Calculated properties

Calculations on ScCl3 [Pmmn] with vdW-DF yield an atomic volume of 26.2 Å³/atom. Experiment gives ScCl3 (R-3) a volume of 26.11 Å³/atom (293 K, diffraction).
Calculations on PdLa2P2 [#194] (at 1.5 GPa) with DFT (PBEsol) yield an atomic volume of 22.6 Å³/atom.
Calculations on AlSrB2O6 [#148] (at 8 GPa) with DFT (PBEsol) yield an atomic volume of 10.0 Å³/atom.
Calculations on Sn4Se5S3 [#6] with HSE06+D3(BJ) yield an atomic volume of 23.7 Å³/atom.
With DFT (r2SCAN), we obtain for In2Ag4Ca3 [#12] an atomic volume of 24.6 Å³/atom.
With DFT (PBEsol), we obtain for ZnPbTi4N2 [P-6m2] (+0.8% biaxial strain in the (0001) plane) an atomic volume of 13.9 Å³/atom.
Calculations on VBAsO [#129] with SCAN+rVV10 yield an atomic volume of 13.5 Å³/atom.
With rVV10, we obtain for CS2 [#136] (at 1.5 GPa) an atomic volume of 22.7 Å³/atom.
Calculations on Mn2Ag2AsS6 [C2/m] (spins alternating (100) planes) with DFT (PBEsol) yield an atomic volume of 19.3 Å³/atom.
With SevenNet-0 (machine-learned potential), we obtain for Bi2InAu2 [#11] (biaxially strained by -0.8% in the (100) plane) (remark: doubtful: it relaxed to a cell whose proportions differ from the given one's by over 8%) an atomic volume of 26.7 Å³/atom.
With PET-OMat-S (machine-learned potential), we obtain for SnInAu2 [#8] an atomic volume of 23.9 Å³/atom.
Calculations on AuAgPt3 [#8] (atomic ordering with R3m symmetry) with DFT (r2SCAN) yield an atomic volume of 16.0 Å³/atom.
Calculations on AlBa2SiP [#11] with DFT-LDA yield an atomic volume of 30.2 Å³/atom.
Calculations on In6Rh4Nb3Sc3 [#38] with DFT (PBEsol) yield an atomic volume of 18.4 Å³/atom.
With r2SCAN+rVV10, we obtain for ZrS2 [#166] an atomic volume of 25.0 Å³/atom.
Calculations on RhFeLa2Ge4 [#38] (biaxially strained by -0.75% in the (010) plane) with MACE-MPA-0 (machine-learned potential) yield an atomic volume of 20.3 Å³/atom.
With DFT (r2SCAN), we obtain for SnNa2F6 [#162] an atomic volume of 13.4 Å³/atom.
With DFT (r2SCAN), we obtain for Al2TiLaO6 [#123] an atomic volume of 10.1 Å³/atom.
With DFT (PBEsol), we obtain for Pd4Ag [R-3m] (-2% uniaxial strain along [11-20]) an atomic volume of 14.8 Å³/atom.
With MS2, we obtain for Cs2SiH6 [#225] an atomic volume of 16.9 Å³/atom.
With Stillinger-Weber (force field), we obtain for ZnCd4Se3STe [#5] (C2 ordering, 40% unlike pairs) an atomic volume of 27.1 Å³/atom.
With HISS, we obtain for InAlPd2Ta2 [#115] an atomic volume of 18.7 Å³/atom.
With DFT-LDA, we obtain for VCo [#221] an atomic volume of 11.3 Å³/atom.
With DFT (PBEsol), we obtain for TaGaSrO5 [#15] an atomic volume of 13.6 Å³/atom.